{"formula": "Cu", "case": "(111) slab, 10.3 Å film", "xc": "PBEsol", "workfunction [eV]": 4.93, "lab value": "work function = 4.95 eV (fcc, (111) face)"}
{"formula": "CoRu", "sg": "P4/mmm", "case": "(110) slab, 10.8 Å film", "xc": "PBEsol", "workfunction [eV]": 5.02}
{"formula": "CoNiSi4", "sg": "P4/mmm", "case": "(101) slab, 12.3 Å film", "xc": "revPBE", "workfunction [eV]": 4.83}
{"formula": "Si3CGe2", "sg": "P3m1", "case": "(11-20) slab, 9.1 Å film", "xc": "LDA", "remark": "doubtful", "workfunction [eV]": 4.62}
{"formula": "RhCo2", "sg": "Immm", "case": "(010) slab, 3.6 Å film", "xc": "PBEsol", "workfunction [eV]": 4.63}
{"formula": "Ni2GeSi", "sg": "Pmc2_1", "case": "(010) slab, 11.5 Å film", "xc": "PBE", "workfunction [eV]": 4.37}
{"formula": "Ta2C", "case": "thin film exposing the (10-10) face, about 8 Å thick, with Nb for the outermost Ta", "xc": "PBE", "workfunction [eV]": 3.28}
{"formula": "alpha-LiBi", "case": "(110) slab, 14.2 Å film", "xc": "r2SCAN", "workfunction [eV]": 3.82}
{"formula": "HfTiSi4", "sg": "F222", "case": "(110) slab, 4.3 Å film", "xc": "PBEsol", "workfunction [eV]": 3.76}
{"formula": "K", "case": "thin film exposing the (0001) face, about 8 Å thick", "xc": "PBE+SOC", "workfunction [eV]": 2.45}
{"formula": "orthorhombic PdSi", "case": "(001) slab, 6.2 Å film", "xc": "WC", "workfunction [eV]": 4.50}
{"formula": "rhombohedral Bi", "case": "(0001) slab, 15.5 Å film", "xc": "PBEsol", "workfunction [eV]": 4.13, "lab value": "Bi (rhombohedral, R-3m): work function = 4.2 eV"}